According to HSE06 hybrid DFT, FeNiCo16 [C2/m] has a calculated VBM–CBM gap of 0.00 eV. At the DFT (PBEsol) level, SrNiIrSn<sub>2</sub> [P4/nmm] shows a calculated VBM–CBM gap of 0.00 eV. At the HSE06 hybrid DFT level, ZnTiO3 [R-3] shows a calculated VBM–CBM gap of 3.83 eV. When ZnTiO3 (cubic) is measured, the optical gap is 3.36 eV (direct Tauc plot, phase assigned within multiphase powder, diffuse reflectance Tauc plot). At the HSE06 hybrid DFT level, TaMnNiRh [I-4m2] (remark: doubtful: it relaxed to a cell whose proportions differ from the given one's by over 8%) shows a calculated VBM–CBM gap of 0.00 eV. According to HSE06 hybrid DFT, C26H18N4Ni [Cmc21] (at 6 GPa) has a calculated VBM–CBM gap of 1.76 eV. According to DD-PBE0, nitrogen [P6<sub>3</sub>/mmc] has a calculated VBM–CBM gap of 14.47 eV. Measurements on N2 (Pa-3) find an optical gap of 8.5 eV (film, 6 K, VUV absorption). At the AM05 level, Pu<sub>4</sub>LaCo<sub>3</sub> [I4/mcm] (remark: doubtful) shows a calculated VBM–CBM gap of 0.00 eV. At the DFT (PBEsol) level, BaYFeNiO<sub>5</sub> [P4mm] (remark: doubtful) shows a calculated VBM–CBM gap of 0.00 eV. According to GW (G0W0@HSE06), CO2 [Pbcn] (at 6 GPa) has a calculated VBM–CBM gap of 10.88 eV. According to vdW-DF-cx, RbVBr<sub>6</sub> [F-43m] (+3% uniaxial strain along [001]) (remark: doubtful: the gap is so narrow that the bands may be crossed or inverted) has a calculated VBM–CBM gap of 0.06 eV. According to PBEsol+DMFT, Co<sub>2</sub>Ag<sub>3</sub>Al<sub>3</sub> [P4/mmm] (at 10 GPa) has a calculated VBM–CBM gap of 0.00 eV. According to r2SCAN meta-GGA, CrMoPAs3 [Cm] (on the lattice of WMoPAs3) has a calculated VBM–CBM gap of 0.00 eV. At the DFT-LDA level, a sheet of SnS2 shows a calculated VBM–CBM gap of 1.46 eV. According to DFT-LDA, SrLa<sub>2</sub>PbO<sub>6</sub> [R-3] has a calculated VBM–CBM gap of 2.37 eV. At the HSE06 hybrid DFT level, HgCd<sub>3</sub>Se<sub>2</sub>Te<sub>2</sub> [R3m] shows a calculated VBM–CBM gap of 0.61 eV. According to DFT (PBEsol), zirconium germanate [I4<sub>1</sub>/amd] has a calculated VBM–CBM gap of 4.27 eV. According to DFT-LDA, Ca<sub>2</sub>Au<sub>4</sub>GaGe<sub>3</sub> [P-4m2] (-0.5% uniaxial strain along [001]) has a calculated VBM–CBM gap of 0.00 eV. According to OFR2, CoCr<sub>2</sub>Se<sub>4</sub> [C2/m] (-1.5% biaxial strain in the (001) plane) has a calculated VBM–CBM gap of 0.00 eV. According to HISS, a sheet of USbAsO<sub>6</sub> (+1% biaxial strain in its plane) has a calculated VBM–CBM gap of 4.62 eV. According to HSE06 hybrid DFT, yttrium platinum borocarbide [I4/mmm] (+2% uniaxial strain along [001], other dimensions held) has a calculated VBM–CBM gap of 0.00 eV. Experiment gives unstrained YPt2B2C (LuNi2B2C type, I4/mmm) a band gap of 0 eV (a metal, no gap). At the r2SCAN meta-GGA level, Hf<sub>6</sub>AlGaN [P3m1] shows a calculated VBM–CBM gap of 0.00 eV. According to mTASK, W<sub>2</sub>MoSe<sub>6</sub> [P-6m2] has a calculated VBM–CBM gap of 1.27 eV. According to r2SCAN meta-GGA, Ir<sub>3</sub>Ni [R-3m] has a calculated VBM–CBM gap of 0.00 eV. At the r2SCAN meta-GGA level, CsMg<sub>2</sub>Hg<sub>2</sub>As<sub>3</sub> [Pmmm] shows a calculated VBM–CBM gap of 0.33 eV.